Simulation summary

[r2SCAN+D4] Al2SeSCl2 (Pm, No. 6), +1.2% uniaxial deformation along [010] (remark: doubtful): orientationally averaged effective hole mass (harmonic average) = 1.531 m0
[rSCAN] MoTeSe (Pmn21, No. 31) (remark: doubtful: it includes the strain energy of another functional's geometry): heat of formation = -0.27 eV/atom
[SG4] ilmenite-type ZnSiO3 (R-3), -1% biaxial strain in the (10-10) plane (remark: doubtful): orientationally averaged effective hole mass (harmonic average) = 2.016 m0
[r2SCAN] MnTeS2 (R-3m, No. 166) (remark: doubtful): volume per atom = 22.1 A^3/atom
[PBEsol] MnMg7O8 (P4/mmm, No. 123), +1% uniaxial deformation along [110]: net magnetization = 0.31 Bohr magnetons per atom
[vdW-DF-cx] Ga2AgPSe2 (I-4m2, No. 119) (remark: doubtful: the gap is so narrow that the bands may be inverted): orientationally averaged effective hole mass (harmonic average) = 0.119 m0
[PBEsol] SnPb5Se6 (P-3m1, No. 164), under biaxial strain of +2% in the (11-20) plane: energy difference ΔE with respect to the unstrained lattice = 6.596 meV/atom, average in-plane normal stress (+ tensile, − compressive) = 1.867 GPa
[PBEsol] Mg4SSe2Te (R3m, No. 160): electron effective mass = 0.20 m0
[SevenNet-l3i5 (machine-learned potential)] CdMgO2 (P4/nmm, No. 129): compression modulus = 135 GPa
[LAK] BiInAu3 (P3m1, No. 156) (remark: doubtful: it includes the strain energy of another functional's geometry): heat of formation = 0.01 eV/atom
[LAK] RuO2 (P42/mnm): volume per atom = 10.8 A^3/atom [measured: volume 10.46 Å³/atom (diffraction)]
[HSE06] SnPb4Se2Te3 (R3m, No. 160), at a pressure of 2 GPa: volume per atom = 30.6 A^3/atom